MS-PBEl predicts that Ca2CdZn2Te5 in I-4m2 has a volume of 36.5 Å³/atom.
SevenNet-l3i5 (machine-learned potential) predicts that Ti2S3 in Immm has a volume of 17.6 Å³/atom.
HSEsol predicts that TaInS2 in P-6m2 has a volume of 19.9 Å³/atom.
DFT-PBEsol predicts that LiNaMoO4 in I-4 has a volume of 16.1 Å³/atom.
DFT (LDA) gives Ag2HgSiSTe3 in Cm a volume of 27.5 Å³/atom.
DFT-HSE06 gives AuCuAsO4 in I-4 a volume of 13.5 Å³/atom.
DFT-r2SCAN gives Sr2ZnAlIn2 in P1 a volume of 26.9 Å³/atom.
DFT-r2SCAN gives MnPdNi10 in C2/m a volume of 11.2 Å³/atom.
PET-MAD-S 1.6+D3(BJ) (machine-learned potential) gives Ca4Cl3FAt4 in I-42m (remark: doubtful: it relaxed to a cell whose proportions differ from the given one's by over 8%) a volume of 29.8 Å³/atom.
DFT-HSE06 gives Ba2CaSeO6 in Fm-3m a volume of 13.7 Å³/atom.
DFT-HSE06 predicts that Cu4Ni2Sn3Sb3 in R32 ((11-20) biaxial strain, ε = +3%) has a volume of 18.8 Å³/atom.
DFT-PBEsol predicts that pyrite-type SiN2 has a volume of 7.3 Å³/atom.
HISS predicts that BaSr3Sn2S8 in C2 has a volume of 28.4 Å³/atom.
DFT-r2SCAN predicts that Mn3Si in Pm-3m has a volume of 12.0 Å³/atom. Experiment gives Mn3Si (Fm-3m) a volume of 11.67 Å³/atom (diffraction).
WC predicts that MnAlPb in I4mm has a volume of 18.9 Å³/atom.
DFT-HSE06 gives TaAu in Cmme a volume of 17.6 Å³/atom.
optB86b-vdW predicts that theta-Al2Cu in I4/mcm has a volume of 14.7 Å³/atom. Experimentally, Al2Cu (I4/mcm) has a volume of 14.96 Å³/atom (diffraction).
DFT-PBEsol gives Ga2PBi in I-42d a volume of 25.1 Å³/atom.
r2SCAN+SOC predicts that IrPtSn4 in P4/mmm (-0.8% biaxial strain in the (001) plane) has a volume of 21.8 Å³/atom.
DFT-r2SCAN gives Cs2CaCd2S4 in C2/m (-2.4% uniaxial strain along [100]) a volume of 28.9 Å³/atom.
DFT-r2SCAN gives HfThSi2O8 in I-4m2 a volume of 12.1 Å³/atom.
DFT-HSE06 predicts that MgYAlSi2 in P3m1 has a volume of 21.2 Å³/atom.
PET-OMat-S (machine-learned potential) predicts that Co2PtPdSi2 in P4mm (+2.25% uniaxial deformation along [110]) has a volume of 13.0 Å³/atom.
DFT-r2SCAN gives SiSn in R-3m a volume of 27.0 Å³/atom.
DFT-PBEsol predicts that Sr2AgSi in Amm2 has a volume of 29.1 Å³/atom.
PET-OMAD-S (machine-learned potential) gives carborundum in P3m1 (-3% uniaxial deformation along [11-20]) a volume of 10.1 Å³/atom. Experiment gives unstrained SiC (R3m) a volume of 10.33 Å³/atom (diffraction).
DFT-PBEsol gives RbCsMgBrCl3 in I4mm ((001) biaxial strain, ε = +3%) a volume of 31.8 Å³/atom.
DFT-r2SCAN gives In6NP4As in R3 a volume of 24.1 Å³/atom.
DFT-PBEsol predicts that ordered AlP0.75Sb0.25 in I-42m has a volume of 22.3 Å³/atom.
BEEF-vdW predicts that NbVW in P-3m1 has a volume of 15.9 Å³/atom.
DFT (LDA) predicts that vanadium metal in Pm-3n has a volume of 12.8 Å³/atom. When V (Im-3m) is measured, the volume is 13.82 Å³/atom (diffraction).
DFT-PBEsol predicts that Ge4SnSSe4 in R3m has a volume of 22.3 Å³/atom.